First-principles data

Calculations on Cr2Te3 (R-3) with HSE06 yield a magnetic moment per atom of 0.02 Bohr magnetons per atom. Experimentally, Cr2Te3 (P-31c) has a net moment of 0.8 μB/atom (from magnetisation measurements).

With HSE06, we obtain for Zn2InAl3O8 (R-3m) a calculated band gap of 4.56 eV.

With r2SCAN, we obtain for tetragonal SnInCu (#107) (remark: doubtful) a DOS near E<sub>F</sub> (about ±0.2 eV) of 0.464 states/eV per atom and a mean Fermi speed of 9.718 10⁵ m/s.

With r2SCAN, we obtain for monoclinic ordered Sn<sub>0.5</sub>Si<sub>1.5</sub>GeC (#6) (shear strain of +2.4% between the [001] and [010] directions) (remark: doubtful: the k-mesh, or the interpolation on it, may be too coarse) a DOS near E<sub>F</sub> (about ±0.2 eV) of 0.210 states/eV per atom.